Simulation summary

CoFe (Pm-3m, cubic) by r2SCAN meta-GGA → bulk modulus 198 GPa [lab value: bulk modulus 188 GPa (300 K)]
KSn3P3 (Pnma, orthorhombic) by PET-MAD-S 1.6 (machine-learned potential) → bulk modulus 20 GPa
antifluorite sodium sulfide by PET-OMat-S (machine-learned potential) → bulk modulus 30 GPa [lab value: bulk modulus 49.4 GPa (antifluorite)]
RuCoAl2 (P4/mmm, tetragonal) by MACE-MPA-0 (machine-learned potential) → bulk modulus 185 GPa
In3PAs2 (I-4m2, tetragonal) by DFT-LDA → bulk modulus 64 GPa
platinum diphosphide (C2/c, monoclinic) by DFT (PBE) → bulk modulus 131 GPa
fcc tin by AM05 → bulk modulus 56 GPa [lab value: Sn (β, I41/amd): bulk modulus 58.2 GPa (293 K)]
ZnMnS2 (R3m, rhombohedral) by SevenNet-0 (machine-learned potential) (remark: not the ground state) → bulk modulus 64 GPa
ordered La4N2Te1.5Se1.5 (Pm, monoclinic) by MACE-MPA-0 (machine-learned potential) → bulk modulus 54 GPa
hexagonal WSi2 (P6422) by r2SCAN meta-GGA → bulk modulus 238 GPa [lab value: WSi2 (I4/mmm): bulk modulus 222 GPa]
Ru6CoNiSi4 (Pm, monoclinic) by PET-OMat-S (machine-learned potential) → bulk modulus 233 GPa
ordered In0.25Ga0.75Te (P3m1, trigonal), on the lattice of InGa3Se4 by PBE+D3(BJ) → bulk modulus 70 GPa
Sn2PbSiO8 (P2, monoclinic) by SevenNet-0 (machine-learned potential) → bulk modulus 177 GPa
FePt4Ni3 (P4mm, tetragonal) by PET-OMat-S (machine-learned potential) → bulk modulus 159 GPa
diamond cubic Si (Fd-3m) by MACE-MPA-0 (machine-learned potential) → bulk modulus 86 GPa [lab value: bulk modulus 98.8 GPa (isothermal)]
ordered PbTe0.75Se0.25 (R3m, rhombohedral) by DFT (PBEsol) → bulk modulus 39 GPa
MoCd6 (Fm-3m, cubic) by MACE-MPA-0 (machine-learned potential) → bulk modulus 77 GPa
WZ aluminum arsenide, on the lattice of GaAs by CHGNet 0.3.0 (machine-learned potential) → bulk modulus 58 GPa [lab value: unstrained AlAs (zincblende, F-43m): bulk modulus 77 GPa]
Ga3NP2 (P3m1) by PET-MAD-S 1.6 (machine-learned potential) → bulk modulus 101 GPa
PtAu (R-3m, rhombohedral) by PET-MAD-S 1.6 (machine-learned potential) → bulk modulus 183 GPa
TiSiO4 (Cmmm) by LDA+U → bulk modulus 269 GPa
Ti3Hg (Pm-3m) by DFT (PBEsol) → bulk modulus 129 GPa
Ta3CrO8 (Immm, orthorhombic) by SevenNet-l3i5 (machine-learned potential) → bulk modulus 181 GPa
YCuOS (Pmm2, orthorhombic) by MACE-MPA-0 (machine-learned potential) → bulk modulus 92 GPa
W2MoSe9 (Cmmm, orthorhombic) by PET-OMAD-S (machine-learned potential) → bulk modulus 61 GPa
ordered GaSb0.25As0.75 (P-43m, cubic) by DFT (PBEsol) → bulk modulus 63 GPa
GaAl2B3N6 (P3m1, trigonal) by SevenNet-l3i5 (machine-learned potential) → bulk modulus 223 GPa
BiIn2GaO6 (R3) by DFT (PBE) → bulk modulus 131 GPa
WNbAlN3 (P-62m, hexagonal) by PET-OMAD-S (machine-learned potential) → bulk modulus 289 GPa
TiNbC2 (P4/mmm, tetragonal) by DFT (PBE) → bulk modulus 278 GPa
B2 ScCu by r2SCAN meta-GGA → bulk modulus 96 GPa
Co3Ni3Sn4S4 (Cm, monoclinic) by PET-OMat-S (machine-learned potential) → bulk modulus 85 GPa